{"formula": "Au₃Na₂Ge", "sg": "R-3m", "xc": "r²SCAN", "volumetric mass density [g/cm^3]": 9.99, "formation energy ΔEcp relative to the most competing phases [meV atom⁻¹]": 39, "cohesion energy [eV per atom]": 3.04, "density of states at the Fermi energy [per eV per atom]": 0.25}
{"formula": "Na2SiO3", "sg": "Cmc21", "xc": "r²SCAN", "optical permittivity ε_opt": 2.33, "minimum optical vibrational frequency [cm-1]": 141, "highest Γ-point phonon frequency including LO–TO splitting [cm-1]": 1107, "dielectric factor 1/ε∞ − 1/ε0 in the Fröhlich coupling": 0.235}
{"formula": "tellurium(IV) oxide (TeO₂)", "sg": "C2/c", "case": "nonmagnetic calculation", "xc": "r²SCAN+rVV10", "calculated energy gap [eV]": 3.02, "experimental value": "TeO2 (amorphous): optical gap = 3.44 eV"}
{"formula": "Ir₂LaSi₂", "sg": "I4/mmm", "xc": "r²SCAN", "calculated energy gap [eV]": 0.00, "experimental value": "Ir2LaSi2 (P4/nmm): band gap = 0 eV (a metal, no gap)"}
{"formula": "OsSb2", "sg": "I4/mcm", "xc": "r²SCAN", "volumetric mass density [g/cm^3]": 11.76, "formation energy ΔEcp relative to the most competing phases [meV atom⁻¹]": 411, "cohesion energy [eV per atom]": 4.05, "density of states at the Fermi energy [per eV per atom]": 0.45, "experimental value": "OsSb2 (loellingite, Pnnm): density = 11.291 g/cm³"}
{"formula": "Sr₄SbBr₅", "sg": "Immm", "xc": "r²SCAN+rVV10", "volumetric mass density [g/cm^3]": 4.05, "formation energy ΔEcp relative to the most competing phases [meV atom⁻¹]": 31, "cohesion energy [eV per atom]": 3.92}
{"formula": "Si₂CN₂H₂", "sg": "Cmc2₁", "xc": "r²SCAN+D4", "magnetic moment per atom [Bohr magnetons per atom]": 0.00}
{"formula": "Pb₃BaCl₈", "sg": "Pm-3m", "xc": "r²SCAN+rVV10", "average volume per atom [A^3/atom]": 29.1}
{"formula": "NaPt2S3", "sg": "R-3m", "xc": "r²SCAN+rVV10", "average volume per atom [A^3/atom]": 20.1}
{"formula": "beta-gallium monosulfide", "sg": "P6₃/mmc", "xc": "a calculation of effective masses (r²SCAN on HSE06's structure, without spin-orbit coupling)", "r2SCAN-calculated average mh* [m₀]": 1.09, "m*_DOS,e [m₀]": 2.14, "lightest principal electron mass [m₀]": 0.51, "maximum directional electron effective mass [m₀]": 1.38, "vertical energy gap from the conduction band edge to the next band up [eV]": 0.18, "m*_DOS,h [m₀]": 3.87}
{"formula": "Cs2SeI4", "sg": "I4/mmm", "case": "wavelength: 633, thickness: 10", "xc": "r²SCAN", "CIELAB red–green component": 35, "b*": 5, "CIE 1976 a,b chroma": 35, "α_sol (flat surface) [%]": 55, "T_vis (daylight, 10 nm thick film) [%]": 96, "width of the photon-energy interval showing hyperbolic behaviour [eV]": 1.66}
{"formula": "TaLi₅Si₂O₉", "sg": "P4mm", "xc": "r²SCAN, static, by perturbation theory", "powder-averaged static SHG coefficient [pm/V]": 0.85, "max. static d_eff (all polarizations parallel) [pm/V]": 1.70}
{"formula": "Mg₂LuSbO₆", "sg": "R3", "xc": "r²SCAN", "dn_avg/dP [10⁻³ per GPa]": -0.73, "maximum stress-optic coefficient [per TPa]": 3.7, "maximum acousto-optical figure of merit n⁶p²/(ρv³) for longitudinal sound waves [10⁻¹⁵ s³/kg]": 0.56, "Brillouin figure (n⁷p²/ρv)_max [10⁻⁹ m² s/kg]": 7.8}
{"formula": "AuCsSe", "sg": "Cmcm", "xc": "r²SCAN, of the electrons alone, at long wavelengths", "RI": 2.070, "linear birefringence": 0.485}
{"formula": "Mo₂SrN₂", "sg": "P-3m1", "xc": "isotropic Eliashberg theory in PBEsol", "superconducting transition temperature from isotropic Eliashberg theory [K]": 0.3}
{"formula": "PbNaSCl", "sg": "P4/mmm", "xc": "r²SCAN", "calculated energy gap [eV]": 1.00}
{"formula": "KBr2Cl", "sg": "P4/mmm", "xc": "r²SCAN+rVV10", "ΔHf [eV per atom]": -1.08}
{"formula": "half-Heusler SnIrNb", "xc": "r²SCAN", "average volume per atom [A^3/atom]": 19.9}
{"formula": "Ga₂CuSe₃I", "sg": "Cm", "xc": "r²SCAN+rVV10", "calculated Kane energy at the minimum direct band gap [eV]": 0.92}
{"formula": "GaInAg₂Se₄", "sg": "I-4", "xc": "HSE06", "magnetic moment per atom [Bohr magnetons per atom]": 0.00}
{"formula": "BN", "sg": "P42/mnm", "xc": "r²SCAN+D4", "remark": "without LO-TO splitting", "highest phonon wavenumber at q = 0 (without LO–TO splitting) [cm-1]": 1202, "experimental value": "BN (hexagonal, P63/mmc): highest zone-centre phonon = 1370 cm⁻¹ (Lorentz oscillator parameters from literature infrared data)"}
{"formula": "IrMoSi", "sg": "Pnma", "xc": "r²SCAN, from the Fermi surface", "directionally averaged Drude plasma energy [eV]": 1.55}
{"formula": "Hf₂CP", "sg": "P6₃/mmc", "xc": "PBEsol", "line resistivity at 8 nm linewidth and 300 K (square cross-section) [micro-ohm cm]": 30.4}
{"formula": "YRh2Zn3", "sg": "Cmm2", "case": "no spin", "xc": "r²SCAN", "ΔHf [eV per atom]": -0.57}
{"formula": "CsMnCrBr6", "sg": "F-43m", "xc": "r²SCAN+U+rVV10", "average volume per atom [A^3/atom]": 31.3}
{"formula": "Ta₂Sc₃N₆", "sg": "C2/m", "xc": "PBEsol", "ρ(300 K) [micro-ohm cm]": 46.1}
{"formula": "zinc carbide (ZnC₂)", "sg": "P-3m1", "xc": "LDA", "average volume per atom [A^3/atom]": 10.7}
{"formula": "AlCuLu", "sg": "P-62m", "xc": "r²SCAN", "average volume per atom [A^3/atom]": 17.9}
{"formula": "Bi₂SnBa₂", "sg": "Imm2", "xc": "PBE", "magnetic moment per atom [Bohr magnetons per atom]": 0.00}
{"formula": "platinic oxide (PtO₂)", "sg": "R-3m", "xc": "HSE06", "calculated energy gap [eV]": 2.98, "experimental value": "PtO2 (P-3m1): band gap = 1.8 eV (nanostructure, quoted from Jin et al.)"}
{"formula": "Bi₃NaS₂", "sg": "P-3m1", "xc": "r²SCAN", "ΔHf [eV per atom]": -0.43}
{"formula": "HfS", "sg": "P63/mmc", "xc": "r²SCAN", "volumetric mass density [g/cm^3]": 10.31, "cohesion energy [eV per atom]": 6.20, "density of states at the Fermi energy [per eV per atom]": 0.326}